AgCuS [Cmcm] by GGA-PBE -> lowest zone-centre optic mode frequency (negative when imaginary) 38.79 cm^-1
tin monoxide (SnO), atomically thin sheet by GGA-PBE -> lowest zone-centre optic mode frequency (negative when imaginary) 103.9 cm^-1
NaNCO [R3m, #160], uniaxial strain ∥ [0001]: +0.8% by GGA-PBE -> lowest zone-centre optic mode frequency (negative when imaginary) 109.9 cm^-1, direction-averaged optical dielectric constant 2.140, zero-frequency electronic refractive index (directional average) 1.463, linear birefringence (e-ray index minus o-ray index) 0.256 [experiment: unstrained NaNCO (R3m): refractive index 1.629 (powder, at 589 nm, along c, grain immersion)]
zirconium disulfide (ZrS2) [P-3m1, #164] by r²SCAN+rVV10 -> lowest zone-centre optic mode frequency (negative when imaginary) 163.6 cm^-1
LiHTe [Pmc21] by SevenNet-0 (machine-learned potential) -> lowest zone-centre optic mode frequency (negative when imaginary) 40.21 cm^-1
KBiS2 [R-3m] by PBE+D4 -> lowest zone-centre optic mode frequency (negative when imaginary) 77.76 cm^-1
cubic perovskite lead zirconate by GGA-PBE -> lowest zone-centre optic mode frequency (negative when imaginary) -123.7 cm^-1, direction-averaged optical dielectric constant 6.829 [experiment: PbZrO3 (Pbam): electronic permittivity 4.8]
germanium diselenide (GeSe2) [P-3m1, #164] by optB88-vdW -> lowest zone-centre optic mode frequency (negative when imaginary) 104.9 cm^-1
Cs5RbBr6 [P2/m, #10] by WC -> lowest zone-centre optic mode frequency (negative when imaginary) 35.40 cm^-1
ordered Cd0.25Hg0.25Zn0.5S [P3m1, #156], +2.4% biaxial strain parallel to (0001) by SevenNet-0 (machine-learned potential) -> lowest zone-centre optic mode frequency (negative when imaginary) 31.58 cm^-1
indium monotelluride (InTe) [P63/mmc, #194], +1.6% strain along [11-20], no Poisson relaxation by PBE+D3(BJ) -> lowest zone-centre optic mode frequency (negative when imaginary) 15.93 cm^-1
LiFeH4 [Cmmm, #65] by GGA-PBE -> lowest zone-centre optic mode frequency (negative when imaginary) -558.1 cm^-1
NbP [I41md], +3% uniaxial strain along [001], other dimensions held by optB88-vdW -> lowest zone-centre optic mode frequency (negative when imaginary) 167.8 cm^-1
titanium disulfide (TiS2) [P-3m1, #164], +1% biaxial strain parallel to (0001) by LDA -> lowest zone-centre optic mode frequency (negative when imaginary) 165.9 cm^-1
Ge2Si [I-4m2, #119] by MACE-MPA-0 (machine-learned potential) -> lowest zone-centre optic mode frequency (negative when imaginary) 91.21 cm^-1
ScSbSe2Te [R3m] by optB88-vdW -> lowest zone-centre optic mode frequency (negative when imaginary) 46.94 cm^-1
TiZrCN [P4/mmm, #123], +3% strain along [100], no Poisson relaxation by r²SCAN -> lowest zone-centre optic mode frequency (negative when imaginary) 196.2 cm^-1
Ga5Al2SbAs6 [R3m, #160] by SevenNet-0 (machine-learned potential) -> lowest zone-centre optic mode frequency (negative when imaginary) 25.81 cm^-1
Ru2MoNi [P2/m, #10] by PET-OMat-S (machine-learned potential) -> lowest zone-centre optic mode frequency (negative when imaginary) -149.2 cm^-1
GeSb2SeTe3, atomically thin sheet, strained +2% along both in-plane axes by PET-OMAD-S (machine-learned potential) -> lowest zone-centre optic mode frequency (negative when imaginary) 32.76 cm^-1
NiAg3 [P4/mmm] by EAM (force field) -> lowest zone-centre optic mode frequency (negative when imaginary) 84.50 cm^-1
PbZnSe2 [R-3m, #166] by PET-MAD-S 1.6 (machine-learned potential) -> lowest zone-centre optic mode frequency (negative when imaginary) -29.39 cm^-1
RuMg [P4/mmm, #123] by GGA-PBEsol -> lowest zone-centre optic mode frequency (negative when imaginary) 202.5 cm^-1
RuCo3Cu2 [Pmmm, #47] by MACE-MPA-0 (machine-learned potential) -> lowest zone-centre optic mode frequency (negative when imaginary) 78.35 cm^-1